wurtzite indium arsenide (biaxially strained by +1% in the (0001) plane) was studied in DFT-HSE06, where its calculated smallest direct gap equals 0.469 eV. Experimentally, InAs (wurtzite, P63mc) has a band gap of 0.44 eV (nanostructure, 300 K, polarized photocurrent spectroscopy). Within HSE06@PBE, ordered Hf0.25Zr0.75O2 [P-4m2, no. 115] (-4.5% biaxial strain in (001), no Poisson relaxation) is found to have a calculated smallest direct gap of 6.404 eV.